Computed values

Task: estimate the GGA-PBEsol result for InGaPAs (Pm).
Answer: volume 24 Å³/atom

Task: estimate the GGA-PBEsol result for Co6AgCu (C2/m).
Answer: computed band gap 0.0 eV

Q: What does r2SCAN+D3(BJ) give for C8H8O2Se2 (P-1)?
A: The mean electron effective mass is 2.08 m_e.

Q: What does PET-OMAD-S (machine-learned potential) give for WRu4NiAl2 (R-3m) (-1.2% (10-10) biaxial strain)?
A: The energy relative to the unstrained cell is 5.197 meV/atom and the mean in-plane stress, positive in tension is -5.300 GPa.

Task: estimate the HSE result for ZrTiC2 (P-3m1).
Answer: volume 11 Å³/atom

Q: What does mBEEF give for Ge2MnTe4 (R-3m) (remark: doubtful: it includes the strain energy of another functional's geometry)?
A: The formation energy is -0.2 eV/atom.

Task: estimate the PET-OMAD-S (machine-learned potential) result for Li2HfF6 (lithium hexafluorohafnate) (P-31m).
Answer: volume 11 Å³/atom
Measurements on it find a volume of 11.06 Å³/atom (293 K, diffraction).

Q: What does MS0 give for Cr8Co (I4/mmm) (+4.5% (001) biaxial strain)?
A: The density of states within about 0.2 eV of the Fermi level is 0.781 states/eV per atom, the spin polarisation near the Fermi level is 10.38 % and the largest spin moment on one atom is 1.540 μB.

Q: What does vdW-DF give for CrAu2 (Pnma) (remark: not the ground state)?
A: The density of states within about 0.4 eV of the Fermi level is 0.691 states/eV per atom, the spin polarisation near the Fermi level is 41.61 % and the largest spin moment on one atom is 3.672 μB.

Q: What does PET-OMAD-S (machine-learned potential) give for La4Ge2SSe (Cmmm)?
A: The shear modulus (Hill average) is 15.45 GPa, the Young's modulus (Hill average) is 42.91 GPa, the Poisson's ratio (Hill average) is 0.389, the longitudinal speed of sound in a polycrystal is 3.752 km/s, the transverse speed of sound in a polycrystal is 1.601 km/s and the elastic Debye temperature is 177.5 K.

Q: What does RPA@r2SCAN give for TiAlN2 (R-3m)?
A: The formation energy is -1.5 eV/atom.

Task: estimate the MACE-MPA-0 (machine-learned potential) result for Hf3Co2Ir2Si5 (Pmm2).
Answer: lowest optical phonon at the zone centre (negative if imaginary) 65.02 cm⁻¹